First-principles data

We ran PET-OMat-S (machine-learned potential) on MoRh [P4/mmm, #123] (biaxial ε<sub>∥</sub> = -2.4%, (001) plane) and found that its volume per atom is 14 Å³/atom. When WCo<sub>2</sub> [C2/m, #12] is calculated with vdW-DF-C09 (remark: doubtful: it includes the strain energy of another functional's geometry), the formation energy from the elements is 0.0 eV/atom. When PdAgB2F8 [P-3m1] is calculated with DFT-r2SCAN, the near-Fermi-level density of states (DOS, window half-width ≈ 0.4 eV) is 0.517 states/eV per atom. We ran DFT-HSE06 on MgCd<sub>3</sub>Zn<sub>2</sub>S<sub>6</sub> [P3m1, #156] ((11-20)-plane biaxial strain: -3%, cell clamped out of plane) and found that its calculated lowest direct bandgap is 2.628 eV, its hole conductivity effective mass (directional harmonic mean) is 0.610 m0 and its half-trace of the in-plane stress tensor (compression negative) is -4.871 GPa. We ran MACE-MPA-0+D3(BJ) (machine-learned potential) on orthorhombic SiS2 [Ibam] (+1% uniaxial strain along [001]) and found that its volume per atom is 24 Å³/atom. When unstrained SiS2 (Ibam) is measured, the volume is 24.65 Å³/atom (diffraction). We ran OFR2 on TiNb<sub>6</sub>In [Amm2, #38] (pressure: 6 GPa) and found that its calculated electronic band gap is 0.0 eV. When P4SeO7 [P-1] is calculated with TASK (remark: doubtful), the electron effective mass m* is 1.52 m0. We ran DFT-PBEsol on Ca3Mg2Cu2P4 [P-3m1] and found that its Θ<sub>D</sub> (elastic) is 477.9 K.